{"compound": "ordered Ta0.5Nb0.5N", "space_group": "P-6m2, no. 187", "system": "uniaxial strain ε = +1.2% along [1-100]", "method": "GGA-PBE", "average volume per atom [Å³/atom]": 11}
{"compound": "ordered Sn1.5Ge0.5C", "space_group": "P3m1, no. 156", "method": "r²SCAN", "remark": "doubtful: it includes the strain energy of another functional's geometry", "formation energy per atom [eV per atom]": 0.7}
{"compound": "TaNb2N3", "space_group": "R32", "method": "GGA-PBEsol", "remark": "without LO-TO splitting", "highest-frequency Γ mode without LO–TO splitting [cm^-1]": 575}
{"compound": "CdFeO2", "space_group": "P4/mmm, no. 123", "method": "PW91+U", "net magnetic moment μ [Bohr magnetons per atom]": 1.0}
{"compound": "AsGa6N5", "space_group": "P31m, no. 157", "system": "(0001) biaxial strain, ε = +1.6%", "method": "HSE06@PBE", "theoretical band gap [eV]": 1.7}
{"compound": "Ga2In2Se3Te", "space_group": "Fmm2, no. 42", "method": "vdW-DF-C09", "formation energy per atom [eV per atom]": -0.5}
{"compound": "Al2CoCu", "space_group": "P4/mmm, no. 123", "method": "MACE-MPA-0 (machine-learned potential)", "c44 [GPa]": 101.4, "Poisson's ratio (Voigt–Reuss–Hill average)": 0.303, "isotropic aggregate VP [km s⁻¹]": 6.488, "speed of sound (shear waves, polycrystal) [km s⁻¹]": 3.447, "Debye temperature from elastic constants [K]": 497.2}
{"compound": "trigonal Te", "system": "(0001) biaxial strain, ε = -1%", "measured": "unstrained Te (P3221): highest zone-centre phonon = 142 cm⁻¹ (Raman)", "method": "PBE+D3(BJ)", "remark": "without LO-TO splitting", "highest-frequency Γ mode without LO–TO splitting [cm^-1]": 126}
{"compound": "cubic SrZrO3", "space_group": "Pm-3m", "method": "GGA-PBE", "frequency of the lowest Γ-point optical mode (negative values denote imaginary frequencies) [cm^-1]": -74.03, "mean high-frequency relative permittivity": 4.571, "mean long-wavelength refractive index": 2.138, "birefringence n∥ − n⊥ relative to the optic axis": 0.000}
{"compound": "W3MoS2Se6", "space_group": "P3m1", "system": "+0.8% biaxial strain in the (0001) plane", "method": "GFN1-xTB (tight binding)", "theoretical band gap [eV]": 0.2}
{"compound": "AlC2GeHf4", "space_group": "P-6m2, no. 187", "method": "GGA-PBE", "electronic DOS in a window of about ±0.2 eV centered on the Fermi energy [states/eV per atom]": 0.365}
{"compound": "RuCoNiSi6", "space_group": "I4mm", "method": "r²SCAN", "electronic DOS in a window of about ±0.2 eV centered on the Fermi energy [states/eV per atom]": 0.353}